First-principles data

With PBE, we obtain for BiNb2AsS4 (P-3m1) a mean atomic volume of 21 Å³ per atom.
Calculations on Pt2Fe5Ru (Cmmm) with WC yield a net magnetic moment μ of 1.7 μB/atom.
Calculations on Zr2Hf2CN2 (R3m) (+1.5% biaxial strain in the (0001) plane) with PBEsol yield an electronic DOS in a window of about ±0.2 eV centered on the Fermi energy of 0.439 states/eV per atom, a strain energy per atom of 7.537 meV atom⁻¹ and an average in-plane normal stress (+ tensile, − compressive) of 5.944 GPa.
With r2SCAN, we obtain for a nanosheet of SnZr3S8 a hole effective mass (harmonic mean over directions) of 0.294 m_e.
Calculations on rocksalt yttrium monoantimonide with MACE-MPA-0 (machine-learned potential) yield a formation energy per atom of -1.2 eV atom⁻¹. As measured, it has a formation enthalpy of -249.3 kJ/mol (powder, high-temperature direct synthesis calorimetry).
With PBEsol, we obtain for GaSc2N3 (P-3m1) (-0.5% biaxial strain in the (0001) plane) a lowest q = 0 optical phonon frequency ν_opt (minus sign if imaginary) of 121.7 cm^-1, a mean clamped-ion dielectric constant of 9.715 and a long-wavelength index of refraction (isotropic average) of 3.117.
Calculations on Ga4Pd4ZrSr (P4mm) (-3% biaxial strain in the (001) plane) with PBE yield an a-axis lattice constant of 4.058 Å, a lattice parameter c of 11.24 Å, a ρ_calc of 7.923 g/cm^3, an average distance from each atom to its closest neighbor of 2.617 Å, a minimum distance from Sr to its nearest neighbors of 3.142 Å and a largest Sr–ligand distance in the first coordination shell of 3.588 Å.
Calculations on B2 CuTi (Pm-3m) (started as P4/mmm) with r2SCAN (remark: doubtful) yield an electronic DOS in a window of about ±0.2 eV centered on the Fermi energy of 0.547 states/eV per atom and a spin polarization ratio near the Fermi energy of -15.76 %.
Calculations on AlGaInP3 (Cm) with MACE-MPA-0 (machine-learned potential) yield a bulk modulus of 83 GPa.
Calculations on AlCuCo (F-43m) with SevenNet-0 (machine-learned potential) yield a mean atomic volume of 15 Å³ per atom.
With PBE, we obtain for Ni3CoSi8 (Cmmm) (-0.8% uniaxial strain along [010]) an electronic DOS in a window of about ±0.4 eV centered on the Fermi energy of 0.195 states/eV per atom.
With r2SCAN, we obtain for TaWMoN3 (R3) (+1.5% biaxial strain in the (0001) plane) a mean atomic volume of 11 Å³ per atom.
Calculations on YGaAs2 (P3m1) with PBE yield a ρ_calc of 4.396 g/cm^3, an average distance from each atom to its closest neighbor of 2.580 Å, an a-axis lattice constant of 4.291 Å, a lattice parameter c of 7.307 Å and an average distance from the As site to its 4 nearest neighbors of 2.670 Å.
With WC, we obtain for Ba3TaTi2O9 (P4/mmm) (-1% biaxial strain in the (001) plane) an electronic DOS in a window of about ±0.4 eV centered on the Fermi energy of 0.183 states/eV per atom.
Calculations on Al2Zr4CO (P-3m1) with MACE-MPA-0 (machine-learned potential) yield an isotropic shear modulus μ (Hill approximation) of 65.69 GPa, an E_VRH of 168.0 GPa, an elastic constant C11 of 212.3 GPa, an elastic constant C12 of 87.55 GPa, an elastic constant C13 of 90.07 GPa and an elastic constant C33 of 181.2 GPa.
With r2SCAN, we obtain for hexagonal close-packed metallic lithium a mean atomic volume of 21 Å³ per atom. Measurements on Li (P63/mmc) find a volume of 21.34 Å³/atom (78 K, diffraction).
With PBE, we obtain for BaPbTi2O6 (Imm2) (-1% biaxial strain in the (001) plane) a computed minimum direct energy gap of 2.578 eV.
Calculations on MoVN2 (P3m1) with SevenNet-l3i5 (machine-learned potential) yield a formation energy per atom of -0.8 eV atom⁻¹.
With PBE, we obtain for Mn3NiN (manganese nickel nitride) (Pm-3m) a net magnetic moment μ of 1.5 μB/atom.
Calculations on Li2TaNbO6 (P4/m) with PW91 yield a m_e* of 0.46 m_e.
Calculations on BaSnN2C2S2Cl2 (Pm) with PBEsol yield a m_e* of 0.86 m_e.
With PBEsol, we obtain for CrB-type calcium monosilicide (at 4 GPa) an electronic DOS in a window of about ±0.2 eV centered on the Fermi energy of 0.459 states/eV per atom and a melting point of 1732 K. When CaSi (Cmcm) at ambient pressure is measured, the melting point is 1324 °C.
With r2SCAN, we obtain for Cs2SnI6 (cesium hexaiodostannate(IV)) (Fm-3m) (remark: doubtful) a hole effective mass (harmonic mean over directions) of 0.911 m_e.
Calculations on ZrNbCSi (R3m) with MACE-MPA-0 (machine-learned potential) yield a formation energy per atom of -0.6 eV atom⁻¹.
Calculations on Ni2PdPt3Fe2 (Pmm2) (-0.8% uniaxial strain along [001]) with PBEsol yield a net magnetic moment μ of 1.1 μB/atom.
Calculations on ZrCl4 (zirconium(IV) chloride) (P2/c) with GW (G0W0@PBE) yield a computed minimum direct energy gap of 5.951 eV.
With r2SCAN, we obtain for WNbS3Te (P3m1) a computed band gap of 0.0 eV.
Calculations on ordered Ge0.4Si0.6 (C2/m) (-1% biaxial strain in the (001) plane) with r2SCAN yield an a-axis lattice constant of 12.82 Å, a lattice parameter b of 3.872 Å, a lattice parameter c of 9.566 Å, a ρ_calc of 3.669 g/cm^3, an average distance from each atom to its closest neighbor of 2.362 Å and a minimum distance from Si to its nearest neighbors of 2.338 Å.
Calculations on Ni2CoTeO6 (R3) (+4.5% shear strain between [11-20] and [0001]) with PBE yield a net magnetic moment μ of 0.3 μB/atom.
With WC, we obtain for Zr2CaBaO6 (P4/mmm) (on the lattice of BaSrZr2O6) a computed band gap of 3.2 eV.
With GFN1-xTB (tight binding), we obtain for B1 vanadium monocarbide (-0.8% biaxial strain in the (001) plane) a strain energy per atom of 1.272 meV atom⁻¹ and an average in-plane normal stress (+ tensile, − compressive) of -3.775 GPa.
With LDA, we obtain for ZnMnSe2 (P-6m2) an average Fermi velocity of 2.448 10⁵ m/s and a maximum atom-resolved spin moment of 4.054 Bohr magnetons.